Simulation summary

MACE-MPA-0 (machine-learned potential) gives Hf9W4S (P63/mmc) ((0001)-plane biaxial strain: -1%) a volume of 19.7 Å³ per atom.
PBEsol gives CuPt-ordered In2PAs (R3m) ((0001)-plane biaxial strain: +1%) an energy relative to the unstrained cell of 1.731 meV/atom and a mean in-plane stress, positive in tension of 1.216 GPa.
PBE+D3(BJ) gives NaH (Fm-3m) (+2.4% uniaxial strain along [001]) a static dielectric constant of 9.2.
r²SCAN+D3(BJ) gives CuSn2ZnO4 (P4mm) (at a pressure of 1.5 GPa) a density of states within about 0.2 eV of the Fermi level of 0.202 states/eV per atom.
LDA gives L10 NiCu (P4/mmm) (remark: doubtful) a density of states within about 0.2 eV of the Fermi level of 1.075 states/eV per atom.
PBEsol predicts that ScInN2 (R-3m) (-2.25% uniaxial deformation along [0001], cell otherwise fixed) (remark: without LO-TO splitting) has a highest zone-center phonon frequency of 597 cm⁻¹.
PBEsol gives ScGaN2 (P4/mmm) (fixed ScInN2 cell) (remark: doubtful) a density of states within about 0.2 eV of the Fermi level of 0.066 states/eV per atom.
r2SCAN predicts that In3Ga2P2As3 (R3m) has a theoretical band gap of 0.29 eV.
TPSS predicts that ZnSO4 (I-4) has a mean electron effective mass of 0.61 electron masses.
PBEsol gives Li4C2PN3 (Amm2) a theoretical band gap of 2.10 eV.
PET-OMAD-S (machine-learned potential) gives Ag2In2NF (P4mm) (at 10 GPa) a volume of 14.8 Å³ per atom.
r2SCAN predicts that Zn3InAlO6 (R3m) has a theoretical smallest direct gap of 1.871 eV.
PBEsol predicts that Ga5AlN6 (Cm) ((001)-plane biaxial strain: -2.4%) has a theoretical band gap of 2.33 eV.
PBEsol gives GeSiC2 (P3m1) ((0001)-plane biaxial strain: +1%) a lattice constant a of 3.181 Å, a lattice constant c of 10.31 Å, a density of 4.586 g/cm³, a mean distance to the nearest neighbour of 1.921 Å, a shortest distance from Ge to its first shell of neighbours of 1.957 Å and a longest distance from Ge to its first shell of neighbours of 1.996 Å.
HSE06 predicts that a sheet of Bi3ScSe3Te3 has a theoretical band gap of 1.22 eV.
PBE+D3(BJ) gives Janus SnSSe ((0001)-plane biaxial strain: +0.75%) a strain normal to the (0001) plane of -0.788 %.
GFN1-xTB (tight binding) predicts that Cu3IBr2 (P-3m1) has a lowest optical phonon at the zone centre (negative if imaginary) of 48.18 cm⁻¹.
PBE gives SiO2 (P6222) a volume of 14.2 Å³ per atom. In the lab, it shows a volume of 13.23 Å³/atom (diffraction).
MS2 predicts that NbW2Mo (Cmm2) ((010)-plane biaxial strain: -2%) has a theoretical band gap of 0.00 eV.
MACE-MPA-0 (machine-learned potential) predicts that Au3Bi (Fm-3m) (remark: without LO-TO splitting) has a highest zone-center phonon frequency of 79 cm⁻¹.
HSE06@PBE predicts that a two-dimensional crystal of Ge2SSe (+0.5% in-plane uniaxial strain perpendicular to the shortest lattice vector) has an ionization potential of 4.47 eV.
MACE-MPA-0 (machine-learned potential) predicts that ZnSiO3 ilmenite has an energy relative to the Imm2 structure of -74.54 meV/atom.
PET-OMat-S (machine-learned potential) predicts that In4AuSb5 (Cm) has a shear modulus (Hill average) of 8.25 GPa, a Young's modulus (Hill average) of 23.12 GPa, a Poisson's ratio (Hill average) of 0.401, a longitudinal speed of sound in a polycrystal of 2.894 km/s, a transverse speed of sound in a polycrystal of 1.174 km/s and an elastic Debye temperature of 120.9 K.
PBEsol+D3(BJ) predicts that SrPbAsBr (Pmm2) has a volume of 40.3 Å³ per atom.